Calculated properties

TaReS2Te2 [No. 187]; PBE+D3(BJ); volume 20.0 Å³ per atom
hexagonal germania; SevenNet-l3i5 (machine-learned potential); volume 14.4 Å³ per atom [measured: volume = 13.54 Å³/atom (298 K, diffraction)]
CuFe2S4 [No. 227], at a pressure of 1.5 GPa; DFT (PBEsol); volume 14.7 Å³ per atom
cubic perovskite potassium niobate, +1% biaxial strain parallel to (001); MACE-MPA-0 (machine-learned potential); volume 13.6 Å³ per atom [measured: unstrained KNbO3 (P4mm): volume = 12.98 Å³/atom (diffraction)]
FeB-type titanium monoboride; DFT (PBE); volume 10.7 Å³ per atom [measured: volume = 10.67 Å³/atom (diffraction)]
Al2InGaO6 [R3], at 2 GPa; DFT (PBEsol); volume 9.7 Å³ per atom
HfCo5NiGe6 [Cmm2], +1.5% uniaxial strain along [100]; DFT (PBEsol); volume 12.9 Å³ per atom
ZrGe2SiO8 [P2/m]; rigid-ion Morse (force field); volume 10.0 Å³ per atom
body-centered cubic molybdenum; CHGNet 0.3.0 (machine-learned potential); volume 15.9 Å³ per atom [measured: volume = 15.58 Å³/atom (diffraction)]
As [P63/mmc]; PBE+D3(BJ); volume 19.8 Å³ per atom [measured: As (R-3m): volume = 21.52 Å³/atom (299 K, diffraction)]
rocksalt barium selenide; DFT (PBEsol); volume 35.3 Å³ per atom [measured: volume = 35.94 Å³/atom (diffraction)]
Cs4HfSnCl12 [No. 166], -3% biaxial strain parallel to (10-10); PET-OMat-S (machine-learned potential); volume 33.3 Å³ per atom
Cs2Pb2Br3I3 [No. 47]; DFT (PBE); volume 48.0 Å³ per atom
Sc3InN4 [Pm-3m]; PET-MAD-S 1.6 (machine-learned potential); volume 11.7 Å³ per atom
L10 FePt [P4/mmm], at 1.5 GPa; DFT (PBEsol); volume 13.3 Å³ per atom [measured: FePt (P4/mmm) at ambient pressure: volume = 13.80 Å³/atom (diffraction)]
Ga6SbBi5 [Pmm2], +1.6% uniaxial strain along [100]; DFT (PBEsol); volume 31.3 Å³ per atom